First-principles data

At the dielectric-dependent range-separated hybrid r2SCAN level, V_O in free-standing monolayer BiOCl (remark: one charge is never the lowest in HSE06 (negative U); such values missed their lab check) shows a (0/−1) charge transition level above the VBM of 4.38 eV, a (0/−1) charge transition level below the CBM of 0.56 eV, a (0/-1) charge transition level relative to the vacuum level of -4.43 eV, a (−1/−2) charge transition level above the VBM of 3.99 eV, a (−1/−2) charge transition level below the CBM of 0.95 eV and a (-1/-2) charge transition level relative to the vacuum level of -4.82 eV.
According to binary-encounter-Bethe (BEB) theory on Hartree-Fock orbitals with an ωB97M-V threshold, gaseous GeCl2I (name: dichloroiodogermyl radical) (remark: not checked against measurements) has a total electron ionization cross section at 10 eV of 0.106 Å², a total electron ionization cross section at 12 eV of 0.690 Å², a total electron ionization cross section at 15 eV of 2.65 Å², a total electron ionization cross section at 20 eV of 6.31 Å², a total electron ionization cross section at 30 eV of 10.7 Å² and a total electron ionization cross section at 50 eV of 13.8 Å².
At the optB88-vdW//rev-vdW-DF2 level, a (111) slab of orthorhombic IrSi (Pnma) (outer planes as cut: Ir/Si/Ir/Si2 at depths of 0.0/0.8/1.1/1.2 Å, axes: 5.6 × 3.3 × 6.3 Å) (remark: not checked against measurements) shows an electron work function of 5.0 eV. When IrSi (Pnma) is measured, the work function is 5.08 eV (photoemission in UHV).
At the B3LYP-D4/C-PCM level, the first intermediate in the aqueous cleavage of the B-N bond of B(OH)2-NHB(NH2)2 (a cluster model of boron nitride) by HF with H3O⁺ (3 further explicit waters, etchant at 1 mol/L, its parts already together, associative path; at this point: adduct) shows a B-N bond distance (bond to the leaving group) of 1.509 Å, an interatomic distance between B and F in the new bond of 1.449 Å and an angle between the newly formed bond and the leaving-group bond of 112 deg.
At the LAK on r2SCAN geometries level, an In atom (bonded to 6 O; to 5 O without the defect; 3.04 Å from the defect) at an O vacancy (charge 0; the missing O was bonded to 3 In; nearest metals In at 1.8 Å, In at 1.8 Å, In at 3.0 Å, In at 3.2 Å and In at 3.5 Å) in amorphous InGaZnO_x (In/Ga/Zn molar ratio 10/1/1) (remark: such values missed their lab check, which had only other elements; a learned potential made the glass; the sign means little, as η is near 1) shows a C_Q(¹¹⁵In) of -310 MHz.
At the r2SCAN+rVV10 level, one Mn atom on free-standing monolayer 1H-MoTe2 with two Te vacancies, one in each face and as close as they can be (at the transition state for passing through) shows a structural deformation energy of the sheet of 2.35 eV.
At the transition-state theory on HSE06-D3(BJ)//r2SCAN+rVV10 level, the reaction SiH3* + H* → SiH2* + H2(g) (elimination from an adsorbed fragment; the group's H leaves with the other site's H, and its Si atom bonds to that site) at two neighbouring atoms of a step's edge (C-SiH3 and C-H) on otherwise H-covered 4H-SiC(0001) with bilayer steps (2.62 nm² cell) (remark: not checked against measurements) shows a log10[k(1100 °C)/s⁻¹], starting from the first state of the path of 1.2, a log10[k(1350 °C)/s⁻¹], starting from the first state of the path of 3.2 and a log10[k(1600 °C)/s⁻¹], starting from the first state of the path of 4.6.
At the r2SCAN+rVV10 level, one Cu atom on free-standing pristine monolayer h-BN, at 2% biaxial tension (relaxed adsorption geometry) shows a Bader charge on the Cu atom of 0.01 e, an atomic moment of copper by Hirshfeld analysis of 0.82 Bohr magnetons, a net spin magnetization of 1 Bohr magnetons and a shortest copper–nitrogen distance of 2.08 Å.
According to ωB97M-V/SMD//B3LYP-D4, the second transition state for Si–N bond breaking in aqueous SiCN etching by H2O with the aid of H3PO4 (cluster model Si(CH3)(NH2)2-NHSiH3) (3 further explicit waters, etchant at 1 mol/L, associative path; at this point: 2 H transfers) has a Wiberg index of the scissile Si–N bond to the leaving group of 0.78, an IAO charge on the central Si atom of 1.65 e and an IAO charge q(N) of the leaving atom of -1.15 e.
According to r²SCAN, 3C-SiC (F-43m) at a substitutional Ge doping level of 7.6×10²⁰/cm³ (1.56% of C sites) (neutral dopants arranged periodically, fixed undoped r2SCAN cell, without spin-orbit interaction) (remark: not checked against measurements) has a conduction band velocity normalized to the undoped band's at the level one electron per dopant would reach (corrected for the dopant array's band folding) of 1, a conduction-band spectral weight after unfolding, at the energy one electron per impurity atom would reach of 96 %, a relative Ge weight in conduction-band states at the one-electron-per-dopant filling level of 1.4 % and a pre-doping CB weight on the replaced atom at E_F for 1 e⁻ per dopant of 0.4 %.
According to ωB97M-V//PBE0-D3(BJ), the gas-phase reaction BH2(NH2) → BH2 + NH2 (remark: not checked against measurements) has a bond-breaking enthalpy at 298 K of 600.1 kJ mol⁻¹, a reaction Gibbs free energy at 298 K and 1 bar of 552 kJ mol⁻¹, a reaction Gibbs free energy at 500 K and 1 bar of 519 kJ mol⁻¹ and a reaction Gibbs free energy at 700 K and 1 bar of 485 kJ mol⁻¹.
According to RPBE ΔSCF on r2SCAN+rVV10 geometries, a Si atom (in H6NSi3; bonded to 2 H and N, and to Mo of the surface) of reacted trisilylamine (split into H6NSi3 (on Mo and O) and 3 × H (on Mo)) on Mo(110) slab with a p(2×1) array of O adatoms in threefold-coordinated hollows (½ monolayer) (surface coverage 0.89 nm⁻²) (remark: not checked against measurements; other products may be lower) has a Si 2p3/2 binding energy plus the adsorbate-free surface's work function, minus the 2p3/2 binding energy of Si bonded to 3 H and N in gaseous SiH3(NSi2H6) of -2.23 eV.
At the LC-ωPBE-D3(BJ)/SMD//B3LYP-D4 level, the aqueous cleavage of the Sn-O bond of Sn(OH)3-OIn(OH)2(H2O) (a cluster model of an oxide of In, Ga, Zn or Sn, such as IGZO or ITO) by HF with H3O⁺ (with 3 extra waters treated explicitly, 1 mol L⁻¹ preassembled etchant, metal first coordinates the incoming group) (remark: this method missed its lab check; the change with temperature is unreliable; the metal has fewer neighbors than in many solids, so may react far more easily than its film; the metal may hold too few waters; ωB97M-V's barriers on metals are below measured ones; forms with a further bridge, which can be much lower, were left out) shows a log10 of the pseudo-first-order Eyring rate constant per bond in s⁻¹ at 80 °C and 1 mol/L preassociated etchant of 4.7.
At the r2SCAN-D4//ωB97X-D3(BJ) level, the gas-phase dissociative ionization e⁻ + Ni(NMe2) → Ni + NMe2⁺ + 2 e⁻ (remark: not checked against measurements; the double hybrid and the other functionals disagree; an electronic state is unsure; a ground state's spin is unsure; the ion is taken intact, though it has a lower isomer) shows a thermodynamic threshold (T = 0 K) of 10.96 eV.
According to r²SCAN, manganese at the coincidence-lattice interface of rhodium (111) with the aluminum-terminated (0001) face of α-phase Al2O3 (lowest-energy site, one solute atom per 0.75 nm², 3:1 surface unit cell match, twist angle 30°, Al2O3 strain -2.2% and -2.2%) (remark: an idealized interface, with no sites tried inside the Al2O3; the host has moments that may be an artifact) has a shortest Mn–Rh interatomic distance involving the solute of 2.65 Å, a Hirshfeld magnetic moment of the manganese solute of 3.63 Bohr magnetons and a V_Voronoi of the Mn solute of 13.4 Å^3.
According to r2SCAN with semicore states, an O atom (bonded to 2 Ga and 1 Zn at 1.83 to 2.00 Å) in amorphous InGaZnO4 (cooled at 270 K/ps) (defect-free, quenched sample 7) (remark: such values missed their lab check; a learned potential made the glass) has a ¹⁷O quadrupolar coupling constant C_Q of 5.66 MHz.
At the r²SCAN level, an In atom (bonded to 5 O; to 6 O without the defect; 3.19 Å from the defect) at an O vacancy (charge +2; the missing O was bonded to 3 In and 1 Zn; nearest metals In at 2.3 Å, Zn at 2.5 Å, In at 2.7 Å, In at 3.2 Å and In at 3.3 Å) in a-In-Zn-O (cation ratio In:Zn = 1:2) (remark: not checked against measurements; a learned potential made the glass; without the cell's charged background, about 0.2 eV higher per unit of positive charge; with the core hole its sign may differ) shows an In 1s binding energy shift in the initial-state approximation, relative to the In mean in the pristine film of 0.00 eV and a defect-induced initial-state shift in the In 1s binding energy of the same atom of -0.03 eV.
According to r2SCAN ΔSCF on r2SCAN+rVV10 geometries, an N atom (in C16H36MgN4; bonded to 2 C and Mg; one of 2 alike) of reacted bis(N,N'-diisopropylacetamidinato)magnesium (turned into C16H36MgN4 (with H2 from the slab, on O)) on α-cristobalite SiO2(101) with 4.9 single silanols per nm² (coverage 0.61 per nm²) (remark: not checked against measurements; other products may be lower) has a core-level N 1s binding-energy shift (relative to N bonded to 2 C and Mg in gaseous Mg(iPr-amd)2) of 1.50 eV, an initial-state part of the N 1s shift (relative to N bonded to 2 C and Mg in gaseous Mg(iPr-amd)2) of 2.06 eV and a final-state (screening) part of the N 1s shift (relative to N bonded to 2 C and Mg in gaseous Mg(iPr-amd)2) of -0.56 eV.
According to r2SCAN+rVV10, the reaction PH3(g) → PH2* + H* (dissociative adsorption) at the two atoms of one dimer (bare Si and bare Si) on clean Si0.5Ge0.5(001)-2×1 (2.46 nm² cell) (remark: one random arrangement of the alloy) has a R(P-Si) in the transition-state geometry, new bond of 2.28 Å, a R(H-Si) in the transition-state geometry, new bond of 2.04 Å, a R(P-H) in the transition-state geometry, bond broken of 1.57 Å and a lower limit of the transition-state imaginary frequency of 907 cm⁻¹.
At the transition-state theory on optB88-vdW//r2SCAN+rVV10 level, the reaction Hf(MeCp)2Me(OMe) → Hf(MeCp)2(OMe)* + Me* (Hf(MeCp)2Me(OMe) = methoxo(methyl)bis(methylcyclopentadienyl)hafnium) at a full inhibitor layer of (dimethylamino)trimethylsilane (bound by SiMe3(NMe2) → SiC5H14N* + ½ H2; 1.9 per nm²) on clean Ru(0001) surface (surface cell area 1.57 nm², p = 10 Pa) (remark: not checked against measurements; from a constrained structure, not a true saddle; the inhibitors move aside, over an unknown barrier; the top may be a constrained point on the way into the layer; with estimated vibrations) shows a log10 k_fwd (k_fwd in s⁻¹, adsorbed reactant) at 250 °C of 1.1.
According to RPBE//rev-vdW-DF2, IrF4* → IrF3* + F* on Ir(111) (remark: this method puts whole depositions too far uphill) has a reaction energy relative to isolated adsorbed species, without coadsorbate interactions of -0.63 eV.
According to ωB97X-D3(BJ), gaseous MoSCl⁻ (quintet, anion of: chlorosulfidomolybdenum) has a harm. freq. (mode 1/3, ascending) of 75 cm⁻¹, a harm. freq. (mode 2/3, ascending) of 317 cm⁻¹ and a harm. freq. (mode 3/3, ascending) of 492 cm⁻¹.
At the r2SCAN+rVV10 level, a shorted capacitor of tetragonal (P4mm) BaTiO3 (001) between SrO-ended SrRuO3(001) electrodes (17 cation planes thick, ending in TiO2, cubic perovskite SrRuO3 strained to fit the film, abrupt single-domain model, with Zr in place of all the outermost cations at its top interface, polarized toward the top interface, at the interface that the polarization points toward) (remark: not checked against measurements) shows an interfacial Zr–Sr contact density (Zr in the film, Sr in the electrode) of 25.4 per nm², a closest Zr(film)···Sr(electrode) contact of 3.57 Å, an average Zr(film)–Sr(electrode) contact distance of 3.57 Å, an interfacial Ba–Sr contact density (Ba in the film, Sr in the electrode) of 6.4 per nm², a closest Ba(film)···Sr(electrode) contact of 4.45 Å and an average Ba(film)–Sr(electrode) contact distance of 4.45 Å.
At the scalar-relativistic PBE0 level, an isolated pair of neutral Cu and Os atoms (lowest electronic state found, head-on collision, by centre-of-mass energy) (remark: not checked against measurements; lacks spin-orbit coupling, which matters here) shows a r_min at 1 eV of 1.853 Å, a r_min at 3 eV of 1.750 Å, a r_min at 10 eV of 1.561 Å, a r_min at 30 eV of 1.336 Å and a r_min at 100 eV of 1.085 Å.